We ran HSE06 hybrid DFT on intermetallic VNi₂Zn₃ (space group P4/mmm) and found that its calculated band-gap energy is 0.00 eV. When intermetallic Sc₆ZrNb (space group Pmm2) is calculated with MACE-MPA-0 (machine-learned potential), the G_Hill is 44.55 GPa, the polycrystalline Young's modulus (Hill) is 109.3 GPa, the Poisson's ratio (Voigt–Reuss–Hill average) is 0.227, the polycrystalline longitudinal sound velocity is 5.484 km s⁻¹, the aggregate shear-wave velocity VS is 3.259 km s⁻¹ and the elastic Debye temperature θD is 380.8 K. When PbLiSeF (space group P4/nmm) is calculated with PET-MAD-S 1.6 (machine-learned potential), the bulk modulus K is 48 GPa. When PbSi8C (space group R3m) is calculated with r2SCAN meta-GGA, the ρ_calc is 3.740 g/cc, the mean NN distance is 2.254 Å, the a-axis lattice constant is 3.800 Å, the lattice constant c is 47.28 Å and the average distance from the Pb site to its 4 nearest neighbors is 2.573 Å. We ran r²SCAN+D3(BJ) on LiCoCl₃ (lithium cobalt chloride) (space group Cmc2₁) and found that its electron band mass is 2.99 mₑ. When AuCl3 (space group P21/c) (+0.5% biaxial strain in the (001) plane) is calculated with HSE06+D3, the V/N is 28.6 Å³ per atom. In experiments on unstrained AuCl3 (P21/c), the volume is 26.81 Å³/atom (diffraction). We ran HSEsol on Pd₈In₂SnPbSb₄ (space group Cmmm) and found that its V/N is 19.8 Å³ per atom. When intermetallic LiNbCoAl (space group P4/nmm) is calculated with r2SCAN meta-GGA, the V/N is 13.5 Å³ per atom. When Tl₂NbO₃F (space group I4mm) is calculated with DFT (PBEsol), the V/N is 16.5 Å³ per atom. When Ga2S2Te (space group I41md) is calculated with HSE06+BSE, the Eb (lowest direct exciton) is 0.374 eV and the refractive index at 589 nm including excitonic effects is 2.739. We ran r2SCAN meta-GGA on ZrCrSb (space group Pnma) (-0.8% uniaxial strain along [010]) and found that its V/N is 19.9 Å³ per atom. When intermetallic HfAuZn₄ (space group P6/mmm) is calculated with HSE12, the DOS within ~0.2 eV of EF is 0.266 states/eV per atom.